CrAuTe4 (space group P2/m) was studied in MACE-MPA-0 (machine-learned potential), where its mean atomic volume equals 28.8 A^3/atom.
Within HSE06, FrK2NbO4 (space group I-42m) is found to have a mean atomic volume of 22.4 A^3/atom.
CsVCl6 (space group C2/m) was studied in LDA+SOC (remark: doubtful: it relaxed to a cell whose proportions differ from the given one's by over 8%), where its mean atomic volume equals 26.4 A^3/atom.
beta-O (space group R-3m) was studied in MACE-MPA-0+D3(BJ) (machine-learned potential), where its mean atomic volume equals 20.2 A^3/atom.
Within r2SCAN, Sn3Ga (space group Pm-3m) is found to have a mean atomic volume of 25.3 A^3/atom.
CoAgSn2 (space group P-3m1) was studied in PET-OMat-S (machine-learned potential), where its mean atomic volume equals 20.3 A^3/atom.
GaAlPAs (space group P3m1) (biaxially strained by -1.5% in the (0001) plane) was studied in WC, where its mean atomic volume equals 21.3 A^3/atom.
CdS (space group R3m) was studied in HSE06, where its mean atomic volume equals 25.6 A^3/atom. In experiments on CdS (F-43m), the volume is 24.81 Å³/atom (diffraction).